We ran r²SCAN+SOC on Ga2ZnIr2Co2Fe [P4mm] and found that its computed band-gap energy is 0.00 eV.
We ran DFT (PBEsol) on PbLaZnNbO6 [R3] and found that its computed band-gap energy is 3.08 eV.
When rhombohedral BiAlO3 [R3c] (-1% biaxial strain in the (11-20) plane) is calculated with HSE06 hybrid DFT, the computed band-gap energy is 4.07 eV.
When Si2SO3 [C2] (C2 order with 38% unlike pairs) is calculated with SCAN, the computed band-gap energy is 5.15 eV.
We ran rev-vdW-DF2 on Nb5Te2 [I4/mmm] (+2% biaxial strain in the (001) plane, other dimensions held) and found that its computed band-gap energy is 0.00 eV.
We ran HSE06@PBE on Cd5ZnS3Se3 [P3m1] (-2.25% biaxial strain in the (10-10) plane, other dimensions held) and found that its computed band-gap energy is 1.61 eV.
We ran DFT-LDA on yttrium disilicide [P6/mmm] and found that its computed band-gap energy is 0.00 eV. In the lab, YSi2 (phase not stated) shows a band gap of 0 eV (metallic, no gap).
When TlIrNbLi [F-43m] is calculated with MVS, the computed band-gap energy is 0.81 eV.
When Zn6Ir3Ta2Hf [Cmm2] is calculated with HSE06 hybrid DFT, the computed band-gap energy is 0.00 eV.
When Cu2HgSiS4 [I-42m] (at 8 GPa) is calculated with r²SCANh, the computed band-gap energy is 1.70 eV.
When Sc2AsSb [R-3m] is calculated with HSE06 hybrid DFT, the computed band-gap energy is 0.00 eV.
When L12 SnNi3 [Pm-3m] (-0.5% biaxial strain in the (001) plane) is calculated with optB88-vdW, the computed band-gap energy is 0.00 eV. In experiments on unstrained SnNi3 (P63/mmc), the band gap is 0 eV (metallic, no gap).
We ran HSE06 hybrid DFT on YO2 [C2/m] and found that its computed band-gap energy is 5.78 eV.
We ran PBEsol0 on SnTiBa2O6 [P4/mmm] (+3.6% shear strain between [001] and [110]) and found that its computed band-gap energy is 4.89 eV.
When Bi2SbS2 [C2/m] is calculated with HSE06 hybrid DFT, the computed band-gap energy is 0.70 eV.
We ran ωB97X on GaAlN2 [R-3m] and found that its computed band-gap energy is 8.67 eV.
We ran DFT (PBEsol) on AlRhCo [P3m1] and found that its computed band-gap energy is 0.00 eV.
We ran r²SCAN+SOC on YC2 [C2/m] and found that its computed band-gap energy is 0.00 eV. Experimentally, YC2 (I4/mmm) has a band gap of 0 eV (a metal, no gap).
We ran r²SCANh on digallium pentatelluride [Cmc21] (-0.8% uniaxial strain along [100]) and found that its computed band-gap energy is 1.45 eV. Measurements on Ga2Te5 (I4/m) find a smallest direct gap of 1.36 eV (film, optical absorption corrected for scattering).
We ran r2SCAN meta-GGA on Ga4AlN2P3 [R3m] (on the lattice of Ga4AlN2As3) and found that its computed band-gap energy is 0.00 eV.
We ran DFT (PBEsol) on SnPbK2GeS4 [Cm] and found that its computed band-gap energy is 0.85 eV.
When Al2GaAs3 [P3m1] (+1.2% biaxial strain in the (0001) plane) is calculated with BLYP, the computed band-gap energy is 0.98 eV.
We ran DFT (PBEsol) on In2TeSe [Fmmm] (-2.25% biaxial strain in the (010) plane, other dimensions held) and found that its computed band-gap energy is 0.00 eV.
When Ti2TaSe6 [C2/m] (-3.6% biaxial strain in the (001) plane, other dimensions held) is calculated with HSE06+D3(BJ), the computed band-gap energy is 0.00 eV.
When C5H5Br2N [Pca21] is calculated with evGW0@r²SCAN, the computed band-gap energy is 5.58 eV.
We ran BEEF-vdW on potassium cyanide [R3m] and found that its computed band-gap energy is 5.27 eV.
When germanium ditelluride [P21/c] (on the lattice of SiTe2) is calculated with HSE06+D3(BJ), the computed band-gap energy is 0.48 eV. As measured, GeTe2 (amorphous) has an optical gap of 0.85 eV (film, as-deposited, 100 nm thick, Tauc plot).
We ran rev-vdW-DF2 on NbSTe [Cm] (at 3 GPa) and found that its computed band-gap energy is 0.00 eV.
When PrSeCl [P4/nmm] (on the lattice of PrTeCl) is calculated with TASK, the computed band-gap energy is 0.35 eV.
When Ni5Co7 [Pmm2] (+1% uniaxial strain along [001]) is calculated with HISS, the computed band-gap energy is 0.00 eV.
When petzite (AuAg3Te2) is calculated with M08-SO, the computed band-gap energy is 2.57 eV. In experiments on it, the band gap is 0.58 eV (cubic petzite, powder, 300 K, UV-Vis-NIR diffuse reflectance).
We ran DFT (PBEsol) on Ni2AgAl3 [P3m1] and found that its computed band-gap energy is 0.00 eV.